Calculated properties

ordered Cd₀.₇₅Zn₀.₂₅O in No. 31, S_{O} defect (site 2 of 3), 1 out of 16 by LC-ωPBE → calculated widest gap near the Fermi level 6.383 eV, calculated gap between filled and empty levels 6.383 eV; vs lab value: undoped Cd0.75Zn0.25O (alloy, Fm-3m): optical gap = 2.8 eV